Task: estimate the r2SCAN result for FeRhCo2 [I-4m2].
Answer: volume 12 Å³/atom

Experiment gives HfO2 (P21/c) a volume of 11.53 Å³/atom (diffraction).
Q: What does PBEsol give for baddeleyite-type HfO2?
A: The volume is 11 Å³/atom.

Task: estimate the r2SCAN result for rhombohedral Y2NiZnO6 [R-3].
Answer: volume 11 Å³/atom

Q: What does PBEsol give for Ta5Nb2 [I4/mmm]?
A: The volume is 18 Å³/atom.